MACE-MPA-0 (machine-learned potential) gives Sc₃GeSe₂ (space group Immm, #71) (remark: without LO-TO splitting) a highest Γ-point phonon frequency of 230 cm^-1.

vdW-DF2 predicts that RhPt₂Al₄ (space group R3̄m, #166) has a volume of 17 Å^3/atom.

M06-SX predicts that MgSbSe₂Br (space group C2/m, #12) has a calculated bandgap of 2.5 eV.

DFT-PBEsol gives Ti₅Pd (space group P4/mmm, #123) a density of electronic states g(E) within roughly 0.2 eV on either side of the Fermi level of 1.269 states/eV per atom, a Hill shear modulus of 43.85 GPa, a Young's modulus (Voigt–Reuss–Hill average) of 118.3 GPa, an elastic modulus C11 of 209.0 GPa, an elastic modulus C12 of 61.93 GPa and an elastic modulus C13 of 120.5 GPa.

SG4 predicts that YPd7 (space group Fm-3m) has a bulk elastic modulus of 171 GPa.

DFT-r2SCAN predicts that TaMo₇ (space group Im3̄m, #229) has a volume of 16 Å^3/atom.

DFT-HSE06 predicts that MnFeNiGa (space group F4̄3m, #216) (at p = 10 GPa) (remark: doubtful: the run may have ended in a false, metastable or unconverged electronic or spin state; without LO-TO splitting) has a highest Γ-point phonon frequency of 296 cm^-1.

DFT-r2SCAN predicts that NiAlGe (space group F-43m) (at 4 GPa) has a density of electronic states g(E) within roughly 0.2 eV on either side of the Fermi level of 0.322 states/eV per atom and a mean magnitude of the group velocity on the Fermi surface of 9.334 10⁵ m/s.

LMBJ predicts that Mg₂LaTaO₆ (space group R3̄, #148) has a calculated bandgap of 5.2 eV.

PET-OMAD-S (machine-learned potential) gives wurtzite MgSe (space group P63mc) a minimum optical phonon frequency ω_min at the Γ point (imaginary modes negative) of 41.89 cm^-1.

DFT (LDA) predicts that Ni2In-type MnCoGe (+0.8% isotropic strain within the (101̄0) plane) has a calculated bandgap of 0.0 eV.

PBEsol+D3 predicts that LaAu₂AgZn₂ (space group P3̄m1, #164) has a density of electronic states g(E) within roughly 0.2 eV on either side of the Fermi level of 0.470 states/eV per atom.

DFT-r2SCAN gives CaMgS₂ (space group Cmcm, #63) an effective mass of electrons of 0.57 m_e.

DFT (LDA) predicts that MgPt₂Ni (space group Cmmm, #65) (+4.5% [010]/[100] shear strain) has a calculated bandgap of 0.0 eV.

DFT-HSE06 gives Ni₂AgCuIn₂ (space group P3m1, #156) (-3% isotropic strain within the (112̄0) plane) (remark: doubtful) an elastic strain energy of 16.89 meV atom⁻¹.

GW (G₀W₀@HSE06) gives gamma-germanium nitride (space group Fd3̄m, #227) (ε_[001] = +2%, uniaxial) a calculated smallest direct gap of 3.473 eV.

r²SCAN+D3(BJ) gives LaHgHfP₃ (space group P2₁/m, #11) a volume of 21 Å^3/atom.

DFT-PBEsol gives WPtCd (space group P4/nmm, #129) (+3% isotropic strain within the (001) plane) (remark: without LO-TO splitting) a highest Γ-point phonon frequency of 201 cm^-1.

LAK gives Mn3Ir (space group Pm-3m) a net magnetic moment μ of 3.2 Bohr magnetons per atom.

WC predicts that CuCdGaS₃ (space group Cm, #8) (+1.5% isotropic strain within the (001) plane) (remark: doubtful: the gap is so narrow that the bands may be crossed or inverted) has a calculated smallest direct gap of 0.136 eV.

DFT-r2SCAN gives SrIn5 (space group P6/mmm) a volume of 28 Å^3/atom.

DFT-r2SCAN predicts that L10 AuCu (ε_[110] = +1%, uniaxial) (remark: without LO-TO splitting) has a highest Γ-point phonon frequency of 193 cm^-1.

r²SCAN-L predicts that Sn₃SiGe₄ (space group Amm2, #38) has a density of electronic states g(E) within roughly 0.2 eV on either side of the Fermi level of 0.056 states/eV per atom.

DFT-PBEsol gives W2Mo2Ir3Pt (space group Cmm2) a bulk elastic modulus of 344 GPa.

DFT-PBEsol predicts that CaPtF (space group R3̄m, #166) has a minimum optical phonon frequency ω_min at the Γ point (imaginary modes negative) of 59.18 cm^-1.

DFT-HSE06 predicts that RbLiTeF6 (space group P312) (remark: doubtful) has a harmonic mean of the directional hole effective masses of 6.562 m_e.

DFT-HSE06 gives Sc3ZnAlIn (space group I4/mmm) a density of electronic states g(E) within roughly 0.4 eV on either side of the Fermi level of 0.424 states/eV per atom, an ω_max(Γ) of the simulation cell of 290.2 cm^-1 and a ΔH_mix relative to Sc₃ZnAl₂ (P4/mmm) and Sc₃ZnIn₂ (P4/mmm) of 15.01 meV atom⁻¹.

WC gives RbAu2PSe4 (space group I222) a volume of 28 Å^3/atom.

DFT-HSE06 predicts that chalcopyrite ZnSnP2 (space group I-42d) has a calculated bandgap of 1.7 eV. In experiments on it, the band gap is 1.68 eV.

DFT-HSE06 gives CsSrInCl6 (space group P312) a calculated bandgap of 5.3 eV.

MACE-MPA-0 (machine-learned potential) predicts that In₄NSb₂As (space group Cm, #8) has a volume of 28 Å^3/atom.

DFT-PBEsol gives chromium phosphide (space group Cmcm, #63) a density of electronic states g(E) within roughly 0.2 eV on either side of the Fermi level of 0.960 states/eV per atom and a mean magnitude of the group velocity on the Fermi surface of 2.465 10⁵ m/s.